Calculated properties

epsilon-TaN in P-62m, O-for-N substitution, site fraction 1/18 | DFT-PBEsol | a 5.179 Å | c-axis length 2.904 Å | average of the 5 shortest interatomic distances from the doping site 2.167 Å | relative change in volume per atom 0.134 %
GaBP2 in R3m, S-for-P substitution (next to 3 B and 1 Ga), biaxially strained by +1.6% in the (0001) plane ({111} in cubic notation), substituted fraction 1/14 | DFT-PBE | a 3.602 Å | c-axis length 17.59 Å | average of the 4 shortest interatomic distances from the doping site 2.438 Å | relative change in volume per atom -0.293 %
W4Se7Te in P3m1, Sb-for-Se substitution (site 2 of 7), site fraction 1/28 | PBE+D3(BJ) | a 3.313 Å | c-axis length 25.83 Å | average of the 3 shortest interatomic distances from the doping site 2.748 Å | relative change in volume per atom 0.397 %
K4ZnAs2 in R-3m, Au-for-Zn substitution, site fraction 1/4 | DFT-PBEsol | a 5.654 Å | c-axis length 26.96 Å | average of the 2 shortest interatomic distances from the doping site 2.432 Å | relative change in volume per atom 0.104 %
GeCrTe3 in R-3 | PBE+D3(BJ) | a 6.822 Å | c-axis length 19.69 Å | density 6.369 g/cm3 | mean distance to the closest neighbouring atom 2.590 Å | average layer spacing d_avg 6.565 Å; vs experimental value: a = 6.827, c = 20.562 Å (trigonal, 293 K), density 6.091 g/cm³ (trigonal, 293 K, calculated from X-ray cell)
SnPtS2Se2 in P3m1 | PBE+D3(BJ) | a 3.707 Å | c-axis length 11.08 Å
TlInP2 in Cm, -2% biaxial epitaxial strain on (11-20), i.e. {110} referred to the cubic parent cell | DFT-PBE | a 7.245 Å | unit cell dimension b 4.330 Å | c-axis length 7.243 Å
GaAl6As5Sb2 in Cm | DFT-r2SCAN | a 7.127 Å | unit cell dimension b 4.115 Å | c-axis length 23.69 Å
Au2S in Pn-3m, Pb-for-Au substitution, site fraction 1/16 | DFT-PBEsol (remark: doubtful: the cells may differ in a second way, such as a distortion that only some of them made, so their differences needn't come from the stated change) | a 5.314 Å | average of the 2 shortest interatomic distances from the doping site 2.857 Å | relative change in volume per atom -0.266 %
beta-Ag2Te | DFT-PBEsol | a 7.829 Å | unit cell dimension b 4.405 Å | c-axis length 8.987 Å | density 8.711 g/cm3 | mean distance to the closest neighbouring atom 2.822 Å | β (conventional cell) 122.4 degrees; vs experimental value: a = 8.162, b = 4.467, c = 8.973 Å (monoclinic beta phase, P21/c setting, on the paper's own axes), density 8.5 g/cm³ (hessite)
orthorhombic MgGeN2 in Pna21, C-for-N substitution (site 1 of 2), site fraction 1/16 | DFT-PBEsol | a 5.551 Å | unit cell dimension b 6.647 Å | c-axis length 5.170 Å | average of the 4 shortest interatomic distances from the doping site 2.061 Å | relative change in volume per atom 1.099 %
Ga4TeSe3 in P3m1, As substituting for Se (site 2 of 3), 8.33% As | PBE+D3(BJ) | a 3.863 Å | average of the 3 shortest interatomic distances from the doping site 2.434 Å | relative change in volume per atom -0.413 %
defect chalcopyrite CdAl2Se4, Bi-for-Cd substitution, site fraction 1/5 | DFT-r2SCAN | a 5.983 Å | c-axis length 10.47 Å | average of the 4 shortest interatomic distances from the doping site 2.888 Å | relative change in volume per atom 2.784 %
TiPt2Se6 in P-3m1, As-for-Se substitution (site 1 of 3), site fraction 1/24 | PBE+D3(BJ) | a 3.687 Å | c-axis length 15.59 Å | average of the 3 shortest interatomic distances from the doping site 2.492 Å | relative change in volume per atom -0.457 %
Ga7AlN2P6 in R3m, Zn substituting for Ga (site 2 of 7), 4.76% Zn | DFT-PBE | a 3.713 Å | c-axis length 73.65 Å | mean dopant–nearest-neighbour distance 2.032 Å | relative change in volume per atom -0.439 %
NbWSe3Te in P3m1, Bi substituting for Nb, 1 in 4 | r2SCAN+D3(BJ) | a 3.510 Å | c-axis length 13.15 Å | average of the 6 shortest interatomic distances from the doping site 2.809 Å | relative change in volume per atom 4.476 %
Al6AsP2Sb3 in Cm | DFT-PBEsol | a 7.157 Å | unit cell dimension b 12.40 Å | c-axis length 7.190 Å | density 3.664 g/cm3 | mean distance to the closest neighbouring atom 2.464 Å | β (conventional cell) 109.4 degrees
monoclinic ZnWO4, vanadium-for-W substitution, site fraction 1/4 | DFT-PBE | a 4.695 Å | unit cell dimension b 5.800 Å | c-axis length 4.953 Å | average of the 6 shortest interatomic distances from the doping site 1.941 Å | relative change in volume per atom -1.754 %
RbKMg2F6 in P4/mmm | DFT-PBEsol | a 4.028 Å | c-axis length 8.055 Å
pyrite-type NiS2 in Pa-3, Sn-for-Ni substitution, site fraction 1/8 | DFT-PBEsol | a 5.633 Å | average of the 6 shortest interatomic distances from the doping site 2.606 Å | relative change in volume per atom 6.266 %
CsFe2SiAs in I4mm | DFT-PBEsol | a 3.661 Å | c-axis length 15.49 Å
Pt2SSe3 in P3m1 | PBE+D3(BJ) | a 3.724 Å | c-axis length 9.540 Å
ScGe2SbS5 in P3m1 | r2SCAN+rVV10 | a 3.796 Å | c-axis length 15.31 Å | density 4.104 g/cm3 | mean distance to the closest neighbouring atom 2.616 Å | average layer spacing d_avg 15.31 Å
Hf2N2O in I4/mmm | DFT-r2SCAN | a 3.981 Å | c-axis length 10.82 Å | density 7.767 g/cm3 | mean distance to the closest neighbouring atom 2.016 Å | shortest nearest-neighbor distance 1.937 Å
Ga4Al2N3P3 in Cm, C-for-N substitution (site 2 of 3), 16.7% C doping | DFT-PBEsol | a 13.05 Å | unit cell dimension b 3.417 Å | c-axis length 8.474 Å | average of the 4 shortest interatomic distances from the doping site 2.015 Å | relative change in volume per atom -0.014 %
Li2FeCoO4 in C2/m | DFT-PBEsol | a 9.406 Å | unit cell dimension b 2.781 Å | c-axis length 4.933 Å | density 5.037 g/cm3 | mean distance to the closest neighbouring atom 1.951 Å | β (conventional cell) 100.1 degrees
Nb2HfO6 in P42/mnm | DFT-PBEsol | a 4.895 Å | c-axis length 8.956 Å | density 7.123 g/cm3 | mean distance to the closest neighbouring atom 2.005 Å | shortest nearest-neighbor distance 1.997 Å
Mg3H2Cl4, (100) film, about 7 Å thick (on the ordered crystal's own axes) | DFT-PBEsol | a 7.257 Å | unit cell dimension b 7.288 Å | distance between the outermost atomic planes 7.534 Å
GaAlP2 in R3m, C-for-P substitution (next to 1 Al and 3 Ga), biaxially strained by +4.5% in the (0001) plane ({111} in cubic notation), substituted fraction 1/14 | DFT-PBEsol | a 4.031 Å | c-axis length 18.12 Å | average of the 4 shortest interatomic distances from the doping site 2.062 Å | relative change in volume per atom -2.091 %
SnGe4 in I-4m2 | DFT-PBE | a 4.208 Å | c-axis length 29.77 Å
Hf3ZrS4Se4 in P3m1 | PBE+D3(BJ) | a 7.333 Å | c-axis length 5.917 Å
InGa3TeSe3 in P1 | PBE+D3(BJ) | a 3.922 Å | unit cell dimension b 6.770 Å | c-axis length 16.71 Å